Simulation summary

ordered Al1.5Ga0.5S3 [R3], +0.75% uniaxial strain along [0001] / WC / average volume per atom: 17.7 Å³/atom
ordered Ga0.5Al0.5N [P3m1], +2% uniaxial strain along [11-20], other dimensions held / LDA / theoretical direct band gap: 2.825 eV
MgZnCu [Imma], +2.4% uniaxial strain along [100] / LDA (remark: doubtful) / elastic strain energy: 3.801 meV/atom / uniaxial stress (tension positive): 3.745 GPa
cobalt monosilicide [P63/mmc] / PET-OMat-S (machine-learned potential) / average volume per atom: 14.9 Å³/atom
MoSb2 [Pnnm], on the lattice of CrSb2 / PBEsol / N(E) within ~0.2 eV of EF: 0.778 states/eV per atom
CrNbN2 [Imma] / PBEsol / isotropic Poisson ratio (VRH): 0.301 / isotropic aggregate VP: 7.997 km s⁻¹ / polycrystalline transverse sound velocity: 4.266 km s⁻¹ / θD from elastic constants: 668.2 K
B2 TiAu / PBEsol / total magnetic moment per atom: 0.38 μB per atom
Lu4In4AlGaN10 [Pm] / HSEsol / theoretical VBM–CBM gap: 2.50 eV
In6GaSb [P-6m2] / r2SCAN+SOC (remark: doubtful: it includes the strain energy of another functional's geometry) / ΔEf: 0.08 eV/atom
AlB2-type TiB2 [P6/mmm] / PBEsol+SOC / N(E) within ~0.2 eV of EF: 0.125 states/eV per atom
HfSiGe2 [P3m1] / PET-MAD-S 1.6 (machine-learned potential) / ΔEf: 0.27 eV/atom
mercuric chloride [R-3m] / vdW-DF-C09 (remark: without LO-TO splitting) / highest phonon wavenumber at q = 0 (without LO–TO splitting): 230 cm^-1
MnFe2 [P-3m1], +1.5% biaxial strain in the (10-10) plane / MEAM (force field) / elastic strain energy: 4.969 meV/atom / mean biaxial stress (tension positive): 4.361 GPa
MgCdGe2P4 [I-4], +2.4% biaxial strain in the (001) plane / PET-OMat-S (machine-learned potential) / average volume per atom: 23.2 Å³/atom
lead bromide [Pnma], -2% uniaxial strain along [100] / r2SCAN+rVV10 / average volume per atom: 35.3 Å³/atom
ZrSnHf2Si4O16 [Immm], -2.4% biaxial strain in the (001) plane / PBEsol / theoretical VBM–CBM gap: 2.02 eV
TaPbSe2 [P-6m2], at 3 GPa / r²SCAN / average volume per atom: 23.6 Å³/atom; vs expt.: TaPbSe2 (P-6m2) at ambient pressure: volume 23.96 Å³/atom (diffraction)
In2Ga2As3P [P3m1] / vdW-DF-cx / ΔEf: -0.24 eV/atom
pyrite-type silicon diphosphide / PBEsol / average volume per atom: 15.4 Å³/atom; vs expt.: volume 15.36 Å³/atom (diffraction)
PtNi3Ge2Si2 [Pm], +0.75% biaxial strain in the (001) plane / r²SCAN / N(E) within ~0.2 eV of EF: 0.281 states/eV per atom
SbScSe2Te [R3m] / PBE+D3(BJ) / ΔEf: -0.82 eV/atom
c-boron nitride, at 3 GPa / SevenNet-l3i5 (machine-learned potential) / average volume per atom: 5.9 Å³/atom; vs expt.: BN (F-43m) at ambient pressure: volume 5.91 Å³/atom (diffraction)
Rb4KNaAu2O2 [P4/mmm] / r²SCAN / theoretical VBM–CBM gap: 0.57 eV
Cu2InAlO4 [P2/m], +0.75% uniaxial strain along [010] / PBEsol / a-axis length: 5.398 Å / lattice parameter b: 3.083 Å / unit-cell edge length c: 5.964 Å / crystal density: 5.856 g/cm3 / avg. NN distance rNN: 1.883 Å / shortest Al nearest-neighbour distance: 1.897 Å